| compound | symmetry | case | experiment | functional | remark | result |
|---|---|---|---|---|---|---|
| Hg4Te3Se | P-43m | - | - | PET-OMAD-S (machine-learned potential) | - | volume per atom 33.2 A^3/atom |
| ordered Mg0.25Cd0.75Se | Amm2, orthorhombic | -1.5% uniaxial strain along [100] | - | HSE06@PBE | - | calculated smallest direct gap 1.644 eV |
| WRhCo2 | P4/mmm, tetragonal | - | - | DFT (PBE) | - | lowest ω_opt(Γ) (< 0 if imaginary) 104.0 cm^-1 |
| NdCrO3 | Pm-3m, cubic | - | volume = 11.77 Å³/atom (diffraction) | DFT (PBEsol) | - | volume per atom 10.9 A^3/atom |
| Ti2N2O | Cmc21 | - | - | hybrid DFT (HSE06) | - | calculated band gap 3.17 eV |
| TiNb2Si6 | C222, orthorhombic | - | - | DFT (LDA) | - | ΔEf -0.65 eV/atom |
| VFeB8 | P2/m, monoclinic | - | - | MACE-MPA-0 (machine-learned potential) | - | volume per atom 7.4 A^3/atom |
| GdO2 | Fm-3m, cubic | at 4 GPa | - | DFT (PBEsol) | - | N(E) within ~0.2 eV of EF 0.702 states/eV per atom; Fermi velocity averaged over the Fermi surface 2.506 10⁵ m/s; spin polarization near EF 99.99 %; maximum local spin moment 6.618 μB |
| Sc2GeHfO7 | Cm | - | - | HSEsol | - | calculated smallest direct gap 6.260 eV |
| NaMnVF6 | P4_2nm, tetragonal | -0.5% biaxial strain in the (001) plane | - | DFT (PBEsol) | - | N(E) within ~0.4 eV of EF 0.457 states/eV per atom; spin polarization near EF 100 %; maximum local spin moment 4.414 μB; strain energy 0.340 meV atom⁻¹; average in-plane stress (tensile positive) -0.555 GPa |
| TiZrS2Se2 | P3m1 | - | - | hybrid DFT (HSE06) | doubtful: the step to a band edge, which was taken from another method's bands, may not hold here | calculated smallest direct gap 0.817 eV |
| ordered Ge0.75Si0.25 | P3m1, trigonal | - | - | PET-OMat-S (machine-learned potential) | without LO-TO splitting | highest phonon wavenumber at q = 0 (without LO–TO splitting) 379 cm^-1 |